{"compound": "Ti4WIr", "space_group": "P-3m1", "method": "r2SCAN meta-GGA", "volume per atom [Å³ per atom]": 15.7}
{"compound": "ThCdAsN", "space_group": "R-3m", "method": "r2SCAN meta-GGA", "volume per atom [Å³ per atom]": 20.9}
{"compound": "NiCr2V3(PO4)6", "space_group": "P1", "method": "r2SCAN+U", "volume per atom [Å³ per atom]": 11.7}
{"compound": "Sc9Se2", "space_group": "Cmc2_1", "method": "r2SCAN meta-GGA", "volume per atom [Å³ per atom]": 22.2}
{"compound": "MgPdAu4", "space_group": "C2/m", "method": "r2SCAN meta-GGA", "volume per atom [Å³ per atom]": 16.9}
{"compound": "Mg2InSi", "space_group": "P2_1/m", "method": "r2SCAN meta-GGA", "volume per atom [Å³ per atom]": 21.0}
{"compound": "CaLa3Pd12", "space_group": "P4/mmm", "method": "r2SCAN meta-GGA", "volume per atom [Å³ per atom]": 18.2}
{"compound": "KCuNpCl6", "space_group": "P-31c", "method": "r2SCAN+U+rVV10", "volume per atom [Å³ per atom]": 28.6}
{"compound": "Cs2VCl4", "space_group": "I4/mmm", "method": "r2SCAN+U+rVV10", "volume per atom [Å³ per atom]": 30.5}
{"compound": "C6H12PN3S", "space_group": "R3m", "method": "r2SCAN+rVV10", "volume per atom [Å³ per atom]": 8.7, "experimental value": "volume = 9.02 Å³/atom (diffraction)"}
{"compound": "C10H14MnO12", "space_group": "C2/c", "method": "r2SCAN+U+rVV10", "volume per atom [Å³ per atom]": 9.0}
{"compound": "HgGaSeBr", "space_group": "P3m1", "method": "r2SCAN+rVV10", "volume per atom [Å³ per atom]": 28.7}